Simulation summary

crystal  space group  system  theory  volume per atom [Å³ per atom]  lab value
monoclinic FeNbO4  P2/c  -  DFT-PBEsol  11  volume = 10.82 Å³/atom (diffraction)
CoPd2PtTe6  R-3  at 2 GPa  DFT-r2SCAN  23  -
Ag₂CuAl₃  No. 156  -  MACE-MPA-0 (machine-learned potential)  16  -
TiNiAl₆  No. 5  -1.6% axial strain in the [100] direction  DFT-r2SCAN  15  -